Computed values

Compound, Space group, Case, Method, Remark, Result, measured
TiP-type HfAs, P63/mmc, -, mBEEF, -, reflectance at 589 nm 53.42 %; index of refraction at 589 nm 2.764; k (589 nm) 3.093; index of refraction at 193 nm 1.857; k (193 nm) 2.536, -
cubic strontium hafnium nickel oxide (Sr2HfNiO6), "Fm-3m, no. 225", -, r²SCAN, -, cell volume per atom 11.9 Å³/atom, -
Pt2Al, Pmma, "-3% biaxial strain in the (100) plane, other dimensions held", r²SCAN, -, mean nearest-neighbour (NN) spacing 2.556 Å; shortest Al nearest-neighbour distance 2.464 Å; longest Al–neighbour distance in the first coordination sphere 2.949 Å, -
Rh5Fe, P4/mmm, -, rMS-RPBEl, not the ground state, magnetic moment per atom 0.47 μ_B/atom, -
tetragonal potassium aluminum telluride (KAlTe2), "P42/m, no. 84", biaxially strained by +3% in the (001) plane, evGW0@PBEsol, -, calculated min. direct gap 4.170 eV, -
tetragonal Ca2GdIn9 intermetallic, "I4/mmm, no. 139", -, SevenNet-l3i5 (machine-learned potential), -, formation energy per atom -0.38 eV per atom, -
rhombohedral Sr3Sb2O4Te2, "R-3m, no. 166", -, HSE06+D3(BJ), -, calculated min. direct gap 2.306 eV; hole effective mass (harmonic mean over directions) 0.267 m_e, -
NiAs-type PtSn, "P63/mmc, no. 194", biaxially strained by +0.75% in the (11-20) plane, BEEF-vdW, -, cell volume per atom 21.5 Å³/atom, unstrained PtSn (P63/mmc): volume = 19.81 Å³/atom (diffraction)
monoclinic ordered InZrSe1.5S1.5, "Pm, no. 6", biaxially strained by +3% in the (001) plane, r²SCAN, -, calculated bandgap 0.00 eV, -
tetragonal SrCuO2, -, biaxially strained by -3.6% in the (100) plane, r²SCAN, -, cell volume per atom 12.5 Å³/atom, -
monoclinic Hg3HfSe2Br6, "P21/c, no. 14", -, rSCAN, -, calculated min. direct gap 2.396 eV, -
VWO5, Cm, -, PBEsol, -, cell volume per atom 12.6 Å³/atom, -
rhombohedral W7Co6 intermetallic, "R-3m, no. 166", biaxially strained by -2.4% in the (10-10) plane, PBEsol, -, cell volume per atom 12.5 Å³/atom, -
trigonal Li9Mg2GeO3, "P-3m1, no. 164", -, MACE-MPA-0 (machine-learned potential), -, cell volume per atom 13.8 Å³/atom, -
orthorhombic ordered CsMg0.5Cd0.5Sb0.75P0.25, "Fmm2, no. 42", at a pressure of 1.5 GPa, PBEsol, -, cell volume per atom 31.6 Å³/atom, -
tetragonal palladium nickel telluride (Pd9Ni2Te), "P4/mmm, no. 123", -, SOGGA11, -, N(E) within ~0.4 eV of E_F 1.375 states/eV per atom; spin polarization near the Fermi level -29.27 %; largest atomic spin magnetic moment 0.740 μB, -
hexagonal strontium gallium phosphide (SrGa2P2), "P63/mmc, no. 194", -, r²SCAN, -, calculated min. direct gap 0.861 eV, -
β-BeO, -, "under uniaxial strain of -3% in the [100] direction, other dimensions fixed", PBEsol, -, hole effective mass (harmonic mean over directions) 2.218 m_e; strain-induced change in total energy 7.265 meV/atom; longitudinal stress in uniaxial tension (+) or compression (−) -10.01 GPa, -
CdHg3S2TeSe, Imm2, Imm2 order with 100% unlike pairs, GAM, doubtful: it includes the strain energy of another functional's geometry, energy per atom referenced to the Amm2 atomic arrangement -8.152 meV/atom, -
monoclinic TiGeSi2O8, "Pm, no. 6", -, PBEsol, -, formation energy per atom -2.61 eV per atom, -
tetragonal ZrGeO4, "P-4m2, no. 115", -, PBEsol, doubtful, hole effective mass (harmonic mean over directions) 1.530 m_e, -
OII-HfO2, -, +1% strain applied along the [010] axis, PBEsol, -, E_onset (α = 10 μm⁻¹) 5.111 eV; reflectance at 589 nm 18.04 %; index of refraction at 589 nm 2.477; k (589 nm) 0.000; index of refraction at 193 nm 3.255; k (193 nm) 1.051, "unstrained HfO2 (phase not stated): refractive index = 2.08 (at 600 nm, 298 K)"
monoclinic ordered IrI2.5Br0.5, "Cm, no. 8", -, r²SCAN, doubtful: it includes the strain energy of another functional's geometry, formation energy per atom -0.41 eV per atom, -
tetragonal Au2SiSTe2, "I4mm, no. 107", -, PET-OMat-S (machine-learned potential), -, cell volume per atom 23.4 Å³/atom, -
rhombohedral Au6In intermetallic, "R-3, no. 148", -, r²SCAN, -, cell volume per atom 18.3 Å³/atom, -
tetragonal lanthanum nickel sulfide (La3Ni2S6), "I4/mmm, no. 139", biaxially strained by -2.4% in the (001) plane, PBEsol, -, N(E) within ~0.4 eV of E_F 0.525 states/eV per atom; strain-induced change in total energy 13.68 meV/atom; avg. in-plane stress (+ = tension) -4.109 GPa, -
Pd2Pt6In, Imm2, -, PBEsol, -, formation energy per atom -0.20 eV per atom, -
Ti3Si4C7, R3m, at 4.5 GPa, r²SCAN, -, volume change -2.175 %, -
Rb2ZnH4, I4/mmm, -, PBEsol, without LO-TO splitting, ω_max(Γ) 1097 cm^-1, -
monoclinic VReSe3Te, "Pm, no. 6", biaxially strained by -2% in the (001) plane, PBEsol+DMFT, -, largest local d moment surviving at long times in the paramagnet 0.149 μB; largest instantaneous d-electron local moment 1.787 μB; quasiparticle mass renormalisation 1.107, -
rhombohedral Nb7Ni intermetallic, "R-3m, no. 166", -, HSE06, doubtful: it includes the strain energy of another functional's geometry, formation energy per atom 0.01 eV per atom, -
ZnSnN2, R3m, started as Cm, SevenNet-0+D3(BJ) (machine-learned potential), -, ΔE relative to R3m 0.00 meV/atom, -